Calculations on TaScO₄ (Pc) with LDA yield a hole effective mass (harmonic mean over directions) of 3.289 mₑ. Calculations on a sheet of Bi3SbS6 with LDA yield a calculated band gap of 0.8 eV. Calculations on NiLa₂SiO₆ (P4/mmm) with PBE yield a volume of 11 Å^3/atom. In the lab, AlScO3 (perovskite, Pnma) shows a shear modulus of 140 GPa (isotropic aggregate value). Calculations on AlScO₃ (R3m) with PBEsol yield a hole effective mass (harmonic mean over directions) of 0.869 mₑ, a G_Hill of 97.03 GPa, a VRH-averaged elastic modulus E of 251.5 GPa, an elastic stiffness constant C11 of 321.5 GPa and an elastic stiffness constant C12 of 154.3 GPa. Calculations on Ta₂O₅ (Cmmm) with PBEsol yield a relative energy vs. the I4/mmm polymorph of -149.8 meV per atom. When In2CdSe4 (P-42m) is measured, the band gap is 1.55 eV (photocurrent spectral response in a photoelectrochemical cell). Calculations on In₂CdSe₄ (Aem2) with HSEsol yield a calculated band gap of 1.5 eV. Calculations on TaZrC₂ (P4/mmm) (+6.75% shear strain between [001] and [110]) with PBE yield a density of states within about 0.2 eV of the Fermi energy of 0.286 states/eV per atom, an average Fermi velocity of 7.358 10⁵ m/s, an E(ε) − E(0) of 29.49 meV per atom and a shear stress τ of 11.90 GPa. With PBE, we obtain for VTaN₂ (P6̄) (-1.5% uniaxial strain along [1-100]) a ⟨ε_⊥⟩ of 0.401 %.